Task: estimate the PBE result for TiW2 (I4/mmm, no. 139).
Answer: volume 16.0 Å^3/atom

Task: estimate the PET-OMAD-S (machine-learned potential) result for In3GaSb4 (P-43m, no. 215).
Answer: volume 33.0 Å^3/atom

Q: What does PBEsol+D3 give for rhombohedral Sb (R-3m, no. 166) (external pressure of 0.5 GPa)?
A: The volume is 28.8 Å^3/atom.
As measured, Sb (R-3m) at ambient pressure has a volume of 29.96 Å³/atom (4 K, diffraction).

Q: What does EAM (force field) give for PtCu2 (Immm, no. 71)?
A: The volume is 12.1 Å^3/atom.

Q: What does PET-OMat-S (machine-learned potential) give for Nb (Im-3m) (at 5 GPa)?
A: The volume is 17.8 Å^3/atom.
In the lab, Nb (Im-3m) at ambient pressure shows a volume of 17.98 Å³/atom (diffraction).

Task: estimate the PBE result for α-Li2O (external pressure of 2.5 GPa).
Answer: volume 8.2 Å^3/atom
When Li2O (Fm-3m) at ambient pressure is measured, the volume is 8.18 Å³/atom (diffraction).

Q: What does PET-OMAD-S (machine-learned potential) give for zinc-blende BeS (F-43m, no. 216)?
A: The volume is 14.2 Å^3/atom.

Q: What does r2SCAN give for HfNbC2 (P-6m2, no. 187)?
A: The volume is 12.3 Å^3/atom.